Simulation summary

[r2SCAN] Zr2VAl3 (R-3m): calculated band gap = 0.00 eV
[r2SCAN] Sr3MoTe5 (P-62m): calculated band gap = 0.76 eV
[r2SCAN] Ta3N2 (P63/mcm, no. 193): calculated band gap = 0.00 eV
[r2SCAN] Al2Cr2VNb (P-3m1, no. 164): calculated band gap = 0.00 eV
[an optimally tuned hybrid with spin-orbit coupling] defect chalcopyrite zinc selenogallate (I-4, no. 82): calculated band gap = 2.84 eV; vs measured: band gap = 2.2 eV (defect chalcopyrite, 298 K, approximate)
[G0W0 with spin-orbit coupling] RbBi2VO6 (Cc): calculated band gap = 4.52 eV
[r²SCAN+rVV10] Al2CuSbO6 (C2/m, no. 12): calculated band gap = 2.09 eV
[HSE06] orthorhombic germanium(II) selenide: calculated band gap = 0.35 eV; vs measured: band gap = 1.0 eV (single crystal, optical absorption)
[HSE06] Au2AgCs3As2 (C2/m, no. 12): calculated band gap = 1.72 eV
[HSE06] AlScZnMgS5 (P3m1, no. 156): calculated band gap = 1.21 eV
[r2SCAN] lithium selenoindate (R-3m, no. 166): calculated band gap = 1.28 eV; vs measured: LiInSe2 (orthorhombic, Pna21): band gap = 2.86 eV (direct)
[HSE06] Mg2Si5N8 (Cc, no. 9): calculated band gap = 4.69 eV
[HSE06] calcite-type aluminium orthoborate: calculated band gap = 7.97 eV
[HSE06] dimagnesium silicate (Fd-3m, no. 227): calculated band gap = 6.99 eV; vs measured: Mg2SiO4 (forsterite, Pnma): band gap = 8.7 eV (300 K, normal-incidence specular reflectance)
[r2SCAN] La6O10 (P21/c, no. 14): calculated band gap = 3.97 eV
[r²SCANh] Ruddlesden-Popper Ba2ZrO4 (I4/mmm): calculated band gap = 4.47 eV